Within GGA-PBE, ordered Sn0.5Ge0.5Se0.25Te0.75 (Cm) is found to have a volume of 29.5 Å3/atom.
Within GGA-PBEsol, Ga2AlSbAs2 (P3m1) is found to have a lowest ω_opt(Γ) (< 0 if imaginary) of 45.72 cm-1.
InGa5Sc2N8 (P-42m) was studied in MACE-MPA-0 (machine-learned potential), where its bulk modulus equals 128 GPa.
Within LDA, MgZn2O3 (Cm) (-1.6% biaxial strain in the (001) plane) is found to have a volume of 11.3 Å3/atom.
C5SnN8 (I-4) was studied in GGA-PBE, where its electron effective mass equals 1.20 m_e.
SrSn2As2 (R-3m) ((0001)-plane biaxial strain: +0.8%) was studied in revPBE+D3(BJ), where its calculated energy gap equals 0.00 eV.
AuInCr4Se8 (F-43m) (using the AuInCr4S8 cell parameters) was studied in GGA-PBEsol, where its calculated energy gap equals 0.00 eV.
SiO2 (Pccn) (-0.8% biaxial strain in the (100) plane) was studied in MACE-MPA-0 (machine-learned potential), where its volume equals 13.9 Å3/atom. As measured, unstrained SiO2 (P3121) has a volume of 12.56 Å³/atom (diffraction).